Computed values

1. strontium zirconium oxide Sr₂Zr₃O₈ (C2/m): rigid-ion Morse (force field) arithmetic mean of the Voigt and Reuss shear moduli 39.69 GPa, E_VRH 105.1 GPa, VRH Poisson's ratio 0.324, longitudinal sound velocity v_l (polycrystalline) 5.733 km s⁻¹, polycrystalline transverse sound velocity 2.927 km s⁻¹, Θ_D (elastic) 388.2 K
2. HfNbCS (P-6m2): rev-vdW-DF2 electronic density of states near the Fermi level (within about 0.4 eV) 0.344 states/eV per atom
3. Lu₂C₂N₄O (C2/c), under biaxial strain of -1% in the (001) plane: PBEsol V/N 10.9 Å³ per atom
4. lead mercury zinc sulfide Pb₃HgZnS₅ (R3m): PBEsol enthalpy of formation -0.33 eV/atom
5. Ni₃Ag₂Cu₂ intermetallic (C2/m): EAM (force field) bulk modulus 115 GPa
6. rhodium metal: HSE06 electronic density of states near the Fermi level (within about 0.2 eV) 0.894 states/eV per atom, Fermi velocity averaged over the Fermi surface 7.963 10⁵ m/s
7. magnesium metasilicate post-perovskite (Cmcm): SCAN V/N 8.1 Å³ per atom [measured: MgSiO3 (Pbca): volume = 10.39 Å³/atom (diffraction)]
8. hafnium vanadium aluminum carbide HfV₃Al₂C₂ (P3m1): PET-OMAD-S (machine-learned potential) C44 125.2 GPa, VRH Poisson's ratio 0.216, longitudinal sound velocity v_l (polycrystalline) 6.729 km s⁻¹, polycrystalline transverse sound velocity 4.049 km s⁻¹, Θ_D (elastic) 570.6 K
9. ZrS₂I₂ (P-1): ωB97X calculated band-gap energy 6.78 eV
10. yttrium chromium carbide Y₂Cr₂C₃ (C2/m): PBEsol V/N 13.1 Å³ per atom
11. Hg₂Ga₂S₃Te (Pm): r2SCAN ρ 6.147 g cm⁻³, average nearest-neighbor distance ⟨d_NN⟩ 2.459 Å, a-axis length 5.459 Å, unit-cell parameter b 3.567 Å, c 10.87 Å, lattice angle β of the conventional cell 102.5 °
12. barium aluminosilicate (P-3): AK13 calculated smallest direct gap 7.989 eV
13. magnesium cadmium zinc telluride MgCdZn₄Te₆ (P3m1): PET-OMat-S+D3(BJ) (machine-learned potential) bulk modulus 43 GPa
14. C₁₆H₂₄Cl₂N₂O₄ (P-1), under biaxial strain of -2% in the (001) plane: vdW-DF-cx calculated smallest direct gap 1.601 eV
15. indium gallium aluminum arsenide InGa₂Al₃As₆ (P3m1): PET-OMat-S (machine-learned potential) enthalpy of formation -0.37 eV/atom
16. Cr₂Pd₃Pt₅ intermetallic (Pm), moments aligned ferromagnetically: vdW-DF2 electronic density of states near the Fermi level (within about 0.2 eV) 1.323 states/eV per atom, spin polarisation near the Fermi level 46.81 %, largest on-site spin moment 2.939 μB
17. magnesium hexafluorotitanate (Fm-3m): r2SCAN enthalpy of formation -3.78 eV/atom
18. zinc chloride, two-dimensional structure: r2SCAN conduction band minimum below the vacuum level 2.83 eV
19. Fe₃Au₈ intermetallic (C2/m), in the unit cell of Fe₃Pd₈: HSE06 magnetization M 0.96 μB/atom
20. BiTeF (P3m1): PBEsol+D3(BJ) (remark: doubtful: it relaxed to a cell whose proportions differ from the given one's by over 8%) hole effective mass m_h* harmonically averaged over directions 0.324 m_0
21. lead gadolinium nickel oxide PbGd₂NiO₅ (Immm): PET-OMat-S (machine-learned potential) arithmetic mean of the Voigt and Reuss shear moduli 47.02 GPa, E_VRH 125.5 GPa, VRH Poisson's ratio 0.335, longitudinal sound velocity v_l (polycrystalline) 4.682 km s⁻¹, polycrystalline transverse sound velocity 2.333 km s⁻¹, Θ_D (elastic) 322.6 K
22. magnesium silver hafnium selenide MgAg₂HfSe₄ (I-4): HSE06 electron band mass 0.42 m_0
23. vanadium cobalt silicide V₅Co₆Si (Cmmm): BEEF-vdW magnetization M 0.87 μB/atom
24. LaMnAl₆ intermetallic (P4/mmm), moments aligned ferromagnetically: PBEsol enthalpy of formation -0.21 eV/atom